Calculated properties

Y2CoGa8 in P4/mmm, (100) surface, ending in 5 Ga over Y2CoGa3 by r²SCAN -> work function 4.5 eV
LaCuGa₃(001) surface in I4mm, La-terminated, with Ga beneath by r²SCAN -> work function 2.6 eV
Pd₇Se₂(100) surface in P2₁/c, terminated by half a plane of Pd, with Pd beneath by r²SCAN -> work function 4.8 eV
HfZrZn6 in P-6m2, (0001) surface, ending in HfZn3 over ZrZn3 by r²SCAN -> work function 4.0 eV
Ti4ON3 in Pm-3m, (210) surface, ending in Ti2N2 over Ti2ON by r²SCAN -> work function 2.9 eV
hexagonal HfRuP(0001) surface, Ru₃P₂-terminated, with Hf₃P beneath by r²SCAN -> work function 4.9 eV
brownmillerite-type Ca₂MnAlO₅(100) surface, terminated by half a plane of O, with Mn beneath by r²SCAN -> work function 4.0 eV
Mn₄As₃(100) surface in C2/m, terminated by half a plane of Mn, with Mn and As beneath by r²SCAN -> work function 3.5 eV
TaCrMn(110) surface in Imma, CrMn-terminated, with Ta beneath by r²SCAN -> work function 4.2 eV
BaAg₂Ge₂(112) surface in I4/mmm, Ge-terminated, with BaAg₂ beneath by r²SCAN -> work function 3.6 eV
Zr₃C₂N(10-11) surface in P-3m1, terminated by half a plane of N, with Zr beneath by r²SCAN -> work function 3.4 eV
hcp scandium(10-11) surface, Sc-terminated, with Sc beneath by r²SCAN -> work function 3.3 eV [experimental value: Sc (P63/mmc): work function 3.5 eV]